DFT results

chalcopyrite copper indium ditelluride (110) (4.5-Å-thick slab) was studied in r2SCAN, where its electron affinity χ equals 3.73 eV.
A neutral Cd interstitial in HgCd3S3Se (space group P3m1) (32-atom cell, from the pure elements) was studied in MACE-MPA-0+D3(BJ) (machine-learned potential), where its formation energy equals 0.95 eV.
Hf3N4 (space group I-43d) was studied in PET-OMat-S (machine-learned potential), where its bulk modulus B0 equals 145 GPa. Measurements on Hf3N4 (cubic (c-Hf3N4), I-43d) find a bulk modulus of 227 GPa.
Cu substituting for Mg in Mg3ZnO4 (space group Pm-3m) (1 in 12) was studied in r2SCAN, where its unit-cell edge length a equals 4.225 Å, its average distance from the dopant site to its 6 nearest neighbors equals 2.131 Å and its change in cell volume per atom equals 0.154 %.
CoNiB₂ (space group #12) was studied in PBEsol, where its ΔHf equals -0.38 eV per atom.
Within r2SCAN, SnC (space group P63mc) is found to have a calculated largest gap near EF of 1.035 eV and a calculated occupied-unoccupied gap of 1.035 eV.
Within PBE, Mn on the Cu site (site 1 of 4) in Pt₂NiCu₉ (space group #123) (with 11.1% manganese) is found to have an electronic DOS in a window of about ±0.4 eV centered on the Fermi energy of 0.408 states/eV per atom, a spin polarization near EF of 1.26 %, a net μ_spin per cell of 4.162 Bohr magnetons and a max. atomic spin moment ms of 3.431 Bohr magnetons.
Sn substituting for Bi (next to 6 Se) in laitakarite (Bi4Se3) (space group R-3m) (1 in 16) was studied in PBE+D3, where its substitution energy E_sub equals -0.21 eV.
rock-salt titanium(IV) carbide (001) (12.9-Å-thick slab) was studied in PBE, where its vacuum work function equals 4.52 eV. As measured, the (001) surface of TiC (Fm-3m) has a work function of 3.8 eV ((001) face, experiment quoted from Oshima et al.).
ordered Na₀.₂₅Li₁.₇₅O (space group #215) was studied in PBE, where its average volume per atom equals 9.1 Å^3/atom.
A neutral O-site vacancy (site 2 of 2) in dilithium manganese silicate (space group #42) (cell size N_atoms = 32) was studied in PBEsol, where its largest atomic shift in the host crystal equals 0.168 Å.
Within PBEsol, CuAu₂ (001) (space group #15) (4.6-Å-thick slab) is found to have a vacuum work function of 5.31 eV.
A neutral Zn-on-Ag antisite in ZnAg3 (space group P63/mmc) (24-atom cell) was studied in r2SCAN (remark: doubtful), where its electronic DOS in a window of about ±0.4 eV centered on the Fermi energy equals 0.251 states/eV per atom.
Ta₅NbW₆ (space group #8) was studied in revPBE (remark: doubtful: it includes the strain energy of another functional's geometry), where its alloy formation enthalpy from the Amm2 parent compounds NbW and TaW equals -5.091 meV/atom.
CoRu₂Al₃ (space group #164) was studied in WC, where its average volume per atom equals 12.7 Å^3/atom.
Within LDA, Mo₆C₅ (110) (space group #12) (4.4-Å-thick slab) (remark: doubtful: it includes the strain energy of another functional's geometry) is found to have a surface energy per unit area of 2.80 J/m².
ZnInAlO₄ (space group #74) was studied in PBEsol, where its me* equals 0.25 m₀.
Ge substituting for Si (site 3 of 4) in SnSi4C5 (space group P3m1) (1 in 12) was studied in MACE-MPA-0 (machine-learned potential), where its substitution energy E_sub equals 1.18 eV.
A slab model of the (11-20) surface of TaNbC (ca. 9 Å thick, outermost tantalum exchanged for tungsten) was studied in PBEsol, where its electronic DOS in a window of about ±0.2 eV centered on the Fermi energy equals 0.743 states/eV per atom.
A sheet of rhombohedral BiI3 (space group R-3) (2 layers) was studied in PBE0@PBE, where its electron affinity χ equals 3.42 eV.
The (10-10) surface of wurtzite InP (space group P63mc) (10.8 Å film) was studied in PBE, where its ionization potential equals 5.30 eV. In experiments on InP (F-43m), the ionisation energy is 5.7 eV (sum of gap and electron affinity).
Within LDA, the (11-20) surface of InGaNAs (space group R3m) (5.7 Å film) is found to have a surface energy per unit area of 0.92 J/m².
C on the N site (next to 1 Hf, 3 Nb and 2 Ta) in HfTaNb₄N₆ (space group #6) (site fraction 1/12) was studied in PBEsol, where its electronic DOS in a window of about ±0.4 eV centered on the Fermi energy equals 0.300 states/eV per atom.
ordered Sr₀.₂Ca₀.₈S (11-20) (space group #166) (8.1-Å-thick slab) was studied in PBEsol, where its ionization potential equals 4.45 eV.